Calculated properties

ordered WS₁.₂₅Te₀.₇₅ (space group Pm), at 3 GPa | HSE06@PBE (remark: doubtful: the step to a band edge, which was taken from another method's bands, may not hold here) | computed band gap 0.76 eV
C₄GeSi₆Sn (space group P1), +0.5% (001) biaxial strain | PET-OMat-S (machine-learned potential) | energy relative to the unstrained cell 0.531 meV/atom | mean in-plane stress, positive in tension 1.266 GPa
Hf₂S₄Se₂Ti (space group P-3m1) | PBE+D3(BJ) | volume 21.3 Å³ per atom
B₂LaO₆Sc (space group R-3) | PBEsol | computed smallest direct gap 4.737 eV
PbSeTeZn (space group R3m) | PBE+D3(BJ) | volume 31.4 Å³ per atom
TiSiC2 (space group P63mc) | PET-OMAD-S (machine-learned potential) | shear modulus (Hill average) 73.86 GPa | Young's modulus (Hill average) 194.9 GPa | elastic constant C11 317.8 GPa | elastic constant C12 106.9 GPa | elastic constant C13 111.2 GPa | elastic constant C33 325.4 GPa
Ge₃Se₃SnTe (space group Pm) | rVV10 | electron effective mass 0.38 electron masses
AsNaPb (space group P4₂/mmc) | PBEsol | volume 30.1 Å³ per atom
NiSi (nickel monosilicide) (space group Pmmn) | PBEsol | longest distance from Si to its first shell of neighbours 2.369 Å
HfSSe (space group P3m1) | LDA | lowest optical phonon at the zone centre (negative if imaginary) 109.1 cm⁻¹
Mn2ZnO4 (space group I41/a) | HSEsol (remark: not the ground state) | largest spin moment on one atom 3.320 μB
Sb₃ScSeTe₅ (space group Pm) | PET-OMat-S+D3(BJ) (machine-learned potential) | volume 30.3 Å³ per atom
Co₂Ni₂PdPt₃ (space group P4mm) | PBEsol | density of states within about 0.2 eV of the Fermi level 1.264 states/eV per atom | spin polarisation near the Fermi level -60.83 % | largest spin moment on one atom 1.912 μB
CrCs₃CuO₄ (space group Amm2) | r²SCAN | magnetic moment 0.33 μB per atom
rhombohedral barium titanium oxide | PBEsol (remark: doubtful) | hole mass (harmonic mean over directions) 1.156 m_e
Bi₂KLiO₆ (space group R32) | MACE-MPA-0 (machine-learned potential) (remark: without LO-TO splitting) | highest zone-center phonon 644 cm⁻¹
CoFe (space group R-3m), lattice fixed to that of IrCo | LDA (VWN) | density of states within about 0.2 eV of the Fermi level 1.253 states/eV per atom | mean Fermi velocity 2.677 10⁵ m/s | spin polarisation near the Fermi level -71.58 % | largest spin moment on one atom 2.614 μB; vs measured: unstrained Fe0.5Co0.5 (alloy): ordered moment 2.9 μB (for Fe, neutron diffraction)
Ga2AlAs3 (space group P3m1) | PBE (remark: doubtful: it includes the strain energy of another functional's geometry) | formation energy -0.38 eV per atom
ordered Hg₀.₅Zn₀.₅Te (space group P3m1) | MACE-MPA-0 (machine-learned potential) | formation energy -0.32 eV per atom
pyrochlore lutetium titanate | PBEsol | electron effective mass 0.94 electron masses
ordered W₀.₅Mo₀.₅Se₂, two-dimensional crystal, in-plane strain: -2%, biaxial | PW91 | hole mass (harmonic mean over directions) 0.579 m_e
In₃Lu (space group Pm-3m) | PBEsol | density 9.300 g/cm³ | mean distance to the nearest neighbour 3.201 Å | lattice constant a 4.526 Å | mean distance from the Lu site to its 12 nearest neighbours 3.201 Å; vs measured: a = 4.553 Å (diffraction)
Al₂O₃ (aluminium oxide) (space group R-3), -1% uniaxial deformation along [0001] | MACE-MPA-0+D3(BJ) (machine-learned potential) | volume 8.9 Å³ per atom; vs measured: unstrained Al2O3 (R-3c): volume 8.47 Å³/atom (diffraction)
CGeSnTa (space group P3m1) | PET-OMAD-S (machine-learned potential) (remark: without LO-TO splitting) | highest zone-center phonon 674 cm⁻¹